Calculated properties

formula  space group  method  result  measured
orthorhombic Hf$_2$Ge$_3$Si  Pmma, no. 51  r2SCAN meta-GGA  ρ$_{calc}$ 9.59 g cm⁻³; signed distance to the hull of all other phases (positive above) 37 meV per atom; atomization energy per atom 5.33 eV/atom; density of states at the Fermi level 0.24 per eV per atom  -
monoclinic Pd$_8$Fe$_3$(20-5) surface  C2/m, no. 12  r2SCAN meta-GGA  E$_{vac}$ − E$_F$ 4.66 eV  -
orthorhombic UCu$_3$K$_2$S$_5$  Cmcm, no. 63  r²SCAN+rVV10  absolute reflectance anisotropy between polarizations at 633 nm 14 points  -
PtBe  Pm-3m  r2SCAN meta-GGA  average volume per atom 11.3 Å³ per atom  -
orthorhombic NdGeH  Cmcm, no. 63  r2SCAN meta-GGA  bulk elastic modulus 78 GPa  -
cubic MoKCs$_2$Br$_6$  Fm-3m, no. 225  an independent-particle absorption spectrum (r²SCAN+U+rVV10)  photovoltaic efficiency limit for an absorber thickness of 30 nm 0.0 %  -
trigonal MgCa$_2$BaSi$_2$O$_8$  P-3, no. 147  r²SCAN+rVV10  total magnetic moment per atom 0.00 Bohr magnetons per atom  -
monoclinic Bi$_3$SnPt$_2$  Pm, no. 6  r²SCAN+rVV10  average volume per atom 25.5 Å³ per atom  -
tetragonal MnMgTe$_2$  I-42d, no. 122  r2SCAN meta-GGA  average volume per atom 32.7 Å³ per atom  -
monoclinic CuGe$_2$As$_3$(13-1) surface  Cc, no. 9  r2SCAN meta-GGA  surface energy per unit area 0.71 J m-2  -
rhombohedral GeSbTe$_3$  R3m, no. 160  rev-vdW-DF2  ΔH$_f$ -0.07 eV/atom  -
MgHgTe2  R3m  r2SCAN meta-GGA  ρ$_{calc}$ 5.76 g cm⁻³; signed distance to the hull of all other phases (positive above) 11 meV per atom; atomization energy per atom 2.30 eV/atom  -
Rb2NiO2  I4/mmm  r²SCAN+U  average volume per atom 22.6 Å³ per atom  volume = 22.82 Å³/atom (diffraction)
rhombohedral HgSbAs  R3m, no. 160  r²SCAN+rVV10  average volume per atom 28.7 Å³ per atom  -
Ag2ZnSnS4  I-42m  HSEsol, of the electrons alone, at long wavelengths  birefringence magnitude 0.069; index of refraction (n) 2.489  -
hexagonal Mn$_6$LuGe$_6$  P6/mmm, no. 191  r2SCAN meta-GGA  elastic shear modulus 100 GPa; tensile modulus 241 GPa  -